Calculations on BaCO₃ [Imm2] with DFT-r2SCAN yield a volume of 16.1 Å³/atom. Measurements on BaCO3 (Pnma) find a volume of 15.23 Å³/atom (298 K, diffraction).
With MACE-MPA-0 (machine-learned potential), we obtain for La₆AsP₃ [Cm] a volume of 32.5 Å³/atom.
With DFT-r2SCAN, we obtain for Pb2MgSSe2 [Imm2] (-0.75% uniaxial strain along [100]) a volume of 25.5 Å³/atom.
Calculations on Sc₂Pt₂Ni₂ZnIn [P4̄m2] with r²SCAN+rVV10 yield a volume of 15.4 Å³/atom.
With SCAN, we obtain for Ni₂HfGe₂ [I4/mmm] a volume of 14.2 Å³/atom.
Calculations on NaAl2S3I [Cm] with r²SCAN+rVV10 yield a volume of 26.0 Å³/atom.
Calculations on Y2GeO5 [Cmc21] (+2% biaxial strain in the (001) plane) with DFT-PBEsol yield a volume of 13.6 Å³/atom. In the lab, unstrained Y2GeO5 (C2/c) shows a volume of 14.09 Å³/atom (300 K, diffraction).
Calculations on ScZrNiZn [P4mm] with PET-OMat-S (machine-learned potential) yield a volume of 17.4 Å³/atom.
Calculations on Cd5S2Se2Te [R3m] with r²SCAN+rVV10 yield a volume of 28.1 Å³/atom.
Calculations on YInCu [I4mm] with DFT-HSE06 yield a volume of 21.2 Å³/atom.
Calculations on SrPd2Sn2 [C2/m] with DFT-HSE06 yield a volume of 24.0 Å³/atom.
Calculations on W [Cccm] with GFN1-xTB (tight binding) yield a volume of 17.4 Å³/atom. When W (Im-3m) is measured, the volume is 15.85 Å³/atom (298 K, diffraction).